LiOsO3 [R-3c], +1.5% biaxial strain in the (0001) plane, other dimensions held
functional: PBE
D(E) averaged from about 0.2 eV below to about 0.2 eV above E_F: 0.568 states/eV per atom
strain energy: 5.359 meV/atom
average in-plane stress (σ_xx + σ_yy)/2 (tensile > 0): 6.006 GPa

A15 Nb3Pt
functional: PW91
D(E) averaged from about 0.2 eV below to about 0.2 eV above E_F: 1.221 states/eV per atom

scandium telluride (ScTe) [Fm-3m]
functional: PBEsol
D(E) averaged from about 0.2 eV below to about 0.2 eV above E_F: 0.715 states/eV per atom
average v_F: 5.818 10⁵ m/s
energy per atom referenced to the NiAs-type structure: 70.47 meV/atom

Ta2RuFe intermetallic [P4/mmm]
functional: RPBE
D(E) averaged from about 0.2 eV below to about 0.2 eV above E_F: 0.648 states/eV per atom
average v_F: 3.817 10⁵ m/s
DOS spin polarization near E_F: 37.69 %
highest spin magnetic moment among all atomic sites: 1.523 μB

GeBiInTe4 [I-4m2]
functional: WC
D(E) averaged from about 0.2 eV below to about 0.2 eV above E_F: 0.373 states/eV per atom

tungsten titanium nitride (W2TiN3) [P-6m2]
functional: r2SCAN
D(E) averaged from about 0.2 eV below to about 0.2 eV above E_F: 0.358 states/eV per atom

copper indium oxide (CuInO2) [P3m1]
functional: LDA
D(E) averaged from about 0.2 eV below to about 0.2 eV above E_F: 0.399 states/eV per atom
average v_F: 1.968 10⁵ m/s

europium cobalt arsenide (EuCo2As2) [I4/mmm]
functional: PBE
remark: doubtful
D(E) averaged from about 0.2 eV below to about 0.2 eV above E_F: 0.969 states/eV per atom
DOS spin polarization near E_F: 44.84 %

ordered W0.5Mo0.5N [P3m1], uniaxial [0001] strain of +2.25%, laterally clamped
functional: PBEsol
D(E) averaged from about 0.2 eV below to about 0.2 eV above E_F: 0.678 states/eV per atom
strain energy: 11.84 meV/atom
uniaxial normal stress (compression negative): 14.28 GPa

Co3Mn intermetallic [Pm-3m], +1% isotropic strain within the (001) plane
functional: PBEsol
remark: doubtful
D(E) averaged from about 0.2 eV below to about 0.2 eV above E_F: 1.955 states/eV per atom
average v_F: 2.135 10⁵ m/s
strain energy: 2.767 meV/atom
average in-plane stress (σ_xx + σ_yy)/2 (tensile > 0): 4.553 GPa

In2GaS3 [Immm], +1.5% biaxial strain in the (001) plane
functional: PBEsol
D(E) averaged from about 0.2 eV below to about 0.2 eV above E_F: 0.312 states/eV per atom

ordered Zr0.25Hf0.75Si [Pmm2], pressurized to 6 GPa
functional: vdW-DF2
D(E) averaged from about 0.2 eV below to about 0.2 eV above E_F: 0.414 states/eV per atom

Ni [Im-3m]
functional: PBE
D(E) averaged from about 0.2 eV below to about 0.2 eV above E_F: 1.639 states/eV per atom
average v_F: 2.689 10⁵ m/s
DOS spin polarization near E_F: -65.69 %
highest spin magnetic moment among all atomic sites: 0.548 μB
measured: Ni (Fm-3m): ordered moment = 0.62 μB (for Ni, neutron scattering)

gallium vanadium germanide (GaVGe2) [R3m]
functional: r²SCAN+rVV10
D(E) averaged from about 0.2 eV below to about 0.2 eV above E_F: 0.654 states/eV per atom
average v_F: 4.573 10⁵ m/s

ordered Zr0.5Ti0.5Se2 [P-4m2], pressurized to 3 GPa
functional: PBE
remark: doubtful
D(E) averaged from about 0.2 eV below to about 0.2 eV above E_F: 0.117 states/eV per atom

indium nitride (InN) [P-6m2]
functional: WC
remark: doubtful
D(E) averaged from about 0.2 eV below to about 0.2 eV above E_F: 0.193 states/eV per atom

Cd2Sn intermetallic [P63/mmc], pressurized to 6 GPa
functional: r2SCAN
D(E) averaged from about 0.2 eV below to about 0.2 eV above E_F: 0.410 states/eV per atom

TaSiC2 [P3m1], [11-20]–[1-100] shear strain: +2.25%
functional: PBE
D(E) averaged from about 0.2 eV below to about 0.2 eV above E_F: 0.485 states/eV per atom
average v_F: 3.307 10⁵ m/s

WHfSSe3 [P3m1]
functional: LDA (VWN)
D(E) averaged from about 0.2 eV below to about 0.2 eV above E_F: 0.181 states/eV per atom

TiWO5 [Amm2], +3% uniaxial strain along [001]
functional: PBE
D(E) averaged from about 0.2 eV below to about 0.2 eV above E_F: 0.079 states/eV per atom
strain energy: 6.590 meV/atom
uniaxial normal stress (compression negative): 5.031 GPa

VNb2CN2 [P-3m1]
functional: PBE
D(E) averaged from about 0.2 eV below to about 0.2 eV above E_F: 0.644 states/eV per atom
DOS spin polarization near E_F: 20.91 %
highest spin magnetic moment among all atomic sites: 0.603 μB
direction-averaged Drude plasma frequency: 6.302 eV
intraband plasma frequency ω_p (E ∥ ab): 6.316 eV
c-axis unscreened plasma energy: 6.275 eV

W2IrPt [Pmm2], -1.5% biaxial strain in the (100) plane
functional: LDA
D(E) averaged from about 0.2 eV below to about 0.2 eV above E_F: 0.504 states/eV per atom
average v_F: 5.085 10⁵ m/s

ordered Mg0.5Zn0.5S0.25Se0.25Te0.5 [P4mm]
functional: r²SCAN+rVV10
D(E) averaged from about 0.2 eV below to about 0.2 eV above E_F: 0.099 states/eV per atom

NbSiO4 [Cmmm]
functional: r2SCAN
D(E) averaged from about 0.2 eV below to about 0.2 eV above E_F: 0.185 states/eV per atom